chalcopyrite copper aluminum diselenide
functional: PBEsol
a-axis lattice constant: 5.562 angstrom
lattice parameter c: 11.04 angstrom
density: 4.835 g cm⁻³
nearest-neighbor distance averaged over all atoms: 2.398 angstrom
shortest Cu–neighbor distance in the first coordination shell: 2.394 angstrom
distance from copper to the furthest atom in its first coordination sphere: 2.394 angstrom
experimental value: a = 5.604 Å, density 4.7 g/cm³ (chalcopyrite)

TaNbMo2As4 (space group #6), -3.6% biaxial strain parallel to (001)
functional: PBE
a-axis lattice constant: 5.898 angstrom
cell parameter along the b axis: 3.331 angstrom
lattice parameter c: 6.767 angstrom
density: 9.562 g cm⁻³
nearest-neighbor distance averaged over all atoms: 2.536 angstrom
shortest Ta–neighbor distance in the first coordination shell: 2.557 angstrom

SnSiGe2 (space group R3m), +2% biaxial strain in the (0001) plane
functional: PBE
a-axis lattice constant: 4.256 angstrom
lattice parameter c: 20.37 angstrom
density: 4.553 g cm⁻³
nearest-neighbor distance averaged over all atoms: 2.509 angstrom
shortest Ge–neighbor distance in the first coordination shell: 2.418 angstrom
distance from germanium to the furthest atom in its first coordination sphere: 2.692 angstrom

TaNb3C2N2 (space group #166), +1.6% biaxial strain parallel to (0001)
functional: PBE
a-axis lattice constant: 3.199 angstrom
lattice parameter c: 30.39 angstrom
density: 9.464 g cm⁻³
nearest-neighbor distance averaged over all atoms: 2.231 angstrom
shortest N–neighbor distance in the first coordination shell: 2.219 angstrom
distance from nitrogen to the furthest atom in its first coordination sphere: 2.258 angstrom

InGaO3 (space group #161), uniaxial [11-20] strain of -0.8%
functional: PBEsol
a-axis lattice constant: 5.265 angstrom
lattice parameter c: 13.83 angstrom
density: 7.020 g cm⁻³
nearest-neighbor distance averaged over all atoms: 1.974 angstrom
shortest Ga–neighbor distance in the first coordination shell: 1.937 angstrom
distance from gallium to the furthest atom in its first coordination sphere: 2.111 angstrom

BaEuSnS4 (space group #14)
functional: PBE+U
a-axis lattice constant: 7.976 angstrom
cell parameter along the b axis: 9.217 angstrom
lattice parameter c: 12.00 angstrom
lattice angle β of the conventional cell: 116.4 deg

TmEr4Ni2Sn (space group #140)
functional: PBE
a-axis lattice constant: 7.574 angstrom
lattice parameter c: 13.25 angstrom

arsenic triselenide, sheet, uniaxial strain of -1.2% parallel to the shortest primitive vector
functional: LDA
a-axis lattice constant: 3.644 angstrom
cell parameter along the b axis: 9.303 angstrom
nearest-neighbor distance averaged over all atoms: 2.497 angstrom
thickness between the outermost atoms: 5.654 angstrom
shortest Se–neighbor distance in the first coordination shell: 2.421 angstrom
distance from selenium to the furthest atom in its first coordination sphere: 2.977 angstrom

tungsten trioxide (space group #129), +0.75% biaxial strain parallel to (001)
functional: PBEsol
a-axis lattice constant: 5.378 angstrom
lattice parameter c: 3.891 angstrom
density: 6.843 g cm⁻³
nearest-neighbor distance averaged over all atoms: 1.846 angstrom
shortest O–neighbor distance in the first coordination shell: 1.779 angstrom
distance from oxygen to the furthest atom in its first coordination sphere: 1.912 angstrom
experimental value: unstrained WO3 (monoclinic, P21/c): density 7.2 g/cm³; unstrained WO3 (tetragonal, P4/nmm): a = 5.25, c = 3.915 Å (above 700 °C)

WMo3Te8 (space group #6), +2% biaxial strain parallel to (001)
functional: PBE+D3(BJ)
a-axis lattice constant: 6.432 angstrom
cell parameter along the b axis: 3.538 angstrom
lattice parameter c: 13.03 angstrom
density: 8.379 g cm⁻³
nearest-neighbor distance averaged over all atoms: 2.731 angstrom
shortest W–neighbor distance in the first coordination shell: 2.698 angstrom

Sn2GeSiO8 (space group #47)
functional: PBEsol
a-axis lattice constant: 3.008 angstrom
cell parameter along the b axis: 6.415 angstrom
lattice parameter c: 6.520 angstrom
density: 6.153 g cm⁻³
nearest-neighbor distance averaged over all atoms: 1.908 angstrom
shortest O–neighbor distance in the first coordination shell: 1.812 angstrom

In2HfZrSi2 (space group #164)
functional: PBE
a-axis lattice constant: 4.817 angstrom
lattice parameter c: 5.820 angstrom
density: 7.887 g cm⁻³
nearest-neighbor distance averaged over all atoms: 2.824 angstrom
shortest Si–neighbor distance in the first coordination shell: 2.782 angstrom
distance from silicon to the furthest atom in its first coordination sphere: 3.158 angstrom

W8Cr2Re5 (space group #136)
functional: PBE
a-axis lattice constant: 9.632 angstrom
lattice parameter c: 5.054 angstrom

InAlPSb (space group #25), uniaxial [100] strain of +1.5%
functional: PBEsol
a-axis lattice constant: 4.268 angstrom
cell parameter along the b axis: 4.270 angstrom
lattice parameter c: 5.960 angstrom
density: 4.502 g cm⁻³
nearest-neighbor distance averaged over all atoms: 2.530 angstrom
shortest Al–neighbor distance in the first coordination shell: 2.451 angstrom

Sb4Te3Se3 (space group #8), -2.25% biaxial strain parallel to (001)
functional: LDA
a-axis lattice constant: 18.98 angstrom
cell parameter along the b axis: 4.036 angstrom
lattice parameter c: 7.257 angstrom
density: 6.658 g cm⁻³
nearest-neighbor distance averaged over all atoms: 2.870 angstrom
shortest Te–neighbor distance in the first coordination shell: 2.947 angstrom

Fe2Co3Ag3 (space group #99)
functional: PBE
a-axis lattice constant: 3.905 angstrom
lattice parameter c: 7.296 angstrom
density: 9.137 g cm⁻³
nearest-neighbor distance averaged over all atoms: 2.539 angstrom

ZrPtS4 (space group C2/m)
functional: r2SCAN+rVV10
a-axis lattice constant: 12.87 angstrom
cell parameter along the b axis: 3.604 angstrom
lattice parameter c: 5.950 angstrom
density: 5.445 g cm⁻³
nearest-neighbor distance averaged over all atoms: 2.447 angstrom
lattice angle β of the conventional cell: 113.6 deg

W3NbS4Te4 (space group #6), -2.4% biaxial strain parallel to (010)
functional: r2SCAN+D3(BJ)
a-axis lattice constant: 5.984 angstrom
cell parameter along the b axis: 3.334 angstrom
lattice parameter c: 13.04 angstrom
density: 8.188 g cm⁻³
nearest-neighbor distance averaged over all atoms: 2.530 angstrom
shortest Nb–neighbor distance in the first coordination shell: 2.412 angstrom

Ge5Si11 (space group #6), +1% biaxial strain parallel to (001)
functional: r2SCAN
a-axis lattice constant: 6.807 angstrom
cell parameter along the b axis: 3.936 angstrom
lattice parameter c: 12.86 angstrom
density: 3.291 g cm⁻³
nearest-neighbor distance averaged over all atoms: 2.379 angstrom
shortest Ge–neighbor distance in the first coordination shell: 2.386 angstrom

Al2AsSb (space group #160), uniaxial [11-20] strain of +1%
functional: PBE
a-axis lattice constant: 4.231 angstrom
lattice parameter c: 20.73 angstrom
density: 3.859 g cm⁻³
nearest-neighbor distance averaged over all atoms: 2.542 angstrom
shortest Al–neighbor distance in the first coordination shell: 2.489 angstrom
distance from aluminum to the furthest atom in its first coordination sphere: 2.690 angstrom

IrNiSi2 (space group Pmm2), -1% biaxial strain in the (001) plane
functional: PBEsol
a-axis lattice constant: 2.877 angstrom
cell parameter along the b axis: 3.436 angstrom
lattice parameter c: 4.973 angstrom
density: 10.37 g cm⁻³
nearest-neighbor distance averaged over all atoms: 2.350 angstrom
shortest Ni–neighbor distance in the first coordination shell: 2.301 angstrom

Zn2SSe (space group #156)
functional: PBEsol
a-axis lattice constant: 3.875 angstrom
lattice parameter c: 6.370 angstrom
density: 4.847 g cm⁻³
nearest-neighbor distance averaged over all atoms: 2.348 angstrom
minimum nearest-neighbour distance for Zn: 2.317 angstrom

In3AlGa2P6 (space group #157), -1% biaxial strain parallel to (0001)
functional: PBEsol
a-axis lattice constant: 6.843 angstrom
lattice parameter c: 6.624 angstrom
density: 4.306 g cm⁻³
nearest-neighbor distance averaged over all atoms: 2.398 angstrom
shortest Ga–neighbor distance in the first coordination shell: 2.355 angstrom
distance from gallium to the furthest atom in its first coordination sphere: 2.397 angstrom

dicobalt boride (space group #140), +3% biaxial strain parallel to (001)
functional: PBE
a-axis lattice constant: 5.097 angstrom
lattice parameter c: 4.109 angstrom
density: 8.005 g cm⁻³
nearest-neighbor distance averaged over all atoms: 2.128 angstrom
shortest B–neighbor distance in the first coordination shell: 2.055 angstrom
distance from boron to the furthest atom in its first coordination sphere: 2.164 angstrom
experimental value: unstrained Co2B (CuAl2 type, I4/mcm): a = 5.016, c = 4.22 Å (X-ray powder diffraction); unstrained Co2B (I4/mcm): density 8100 kg/m³

Mo4Mn2B (space group #227)
functional: PBE
a-axis lattice constant: 11.45 angstrom

FeSi-type ruthenium monosilicide, uniaxial [111] strain of +3%
functional: PBE
a-axis lattice constant: 4.761 angstrom
density: 7.956 g cm⁻³
nearest-neighbor distance averaged over all atoms: 2.397 angstrom
shortest Ru–neighbor distance in the first coordination shell: 2.387 angstrom
distance from ruthenium to the furthest atom in its first coordination sphere: 2.972 angstrom
strain averaged over the two transverse directions: -0.667 %
experimental value: unstrained RuSi (FeSi type, P213): a = 4.703 Å; unstrained RuSi (cubic, T^4, P213): density 8.3 g/cm³

thortveitite-type scandium disilicate, -1% biaxial strain parallel to (001)
functional: PBEsol
a-axis lattice constant: 6.421 angstrom
cell parameter along the b axis: 8.417 angstrom
lattice parameter c: 4.744 angstrom
density: 3.421 g cm⁻³
nearest-neighbor distance averaged over all atoms: 1.712 angstrom
shortest Si–neighbor distance in the first coordination shell: 1.615 angstrom
experimental value: Sc2Si2O7 (C2/m): a = 6.505, b = 8.501, c = 4.68 Å (295 K, powder X-ray diffraction, on the paper's own axes); unstrained Sc2Si2O7 (thortveitite, C2/m): density 3.3 g/cm³

CdZn5O6 (space group Cm), +1.6% biaxial strain in the (100) plane
functional: PBE
a-axis lattice constant: 17.15 angstrom
cell parameter along the b axis: 3.376 angstrom
lattice parameter c: 5.463 angstrom
density: 5.620 g cm⁻³
nearest-neighbor distance averaged over all atoms: 2.019 angstrom
shortest Cd–neighbor distance in the first coordination shell: 2.179 angstrom

IrCuAs2I2 (space group #14), at p = 4 GPa
functional: PBE+D3(BJ)
a-axis lattice constant: 6.230 angstrom
cell parameter along the b axis: 6.244 angstrom
lattice parameter c: 6.292 angstrom
density: 8.947 g cm⁻³
nearest-neighbor distance averaged over all atoms: 2.531 angstrom
shortest Ir–neighbor distance in the first coordination shell: 2.549 angstrom

YVN2Br2 (space group R3m), at 1.5 GPa
functional: PBE+D3(BJ)
a-axis lattice constant: 3.599 angstrom
lattice parameter c: 27.87 angstrom
density: 5.221 g cm⁻³
nearest-neighbor distance averaged over all atoms: 2.242 angstrom
shortest Y–neighbor distance in the first coordination shell: 2.204 angstrom
distance from yttrium to the furthest atom in its first coordination sphere: 2.338 angstrom

Al3InSb4 (space group #221)
functional: PBEsol
a-axis lattice constant: 5.787 angstrom
density: 5.849 g cm⁻³
nearest-neighbor distance averaged over all atoms: 2.894 angstrom

Pd5B (space group #139)
functional: PBE
a-axis lattice constant: 3.113 angstrom
lattice parameter c: 17.69 angstrom
density: 10.52 g cm⁻³
nearest-neighbor distance averaged over all atoms: 2.266 angstrom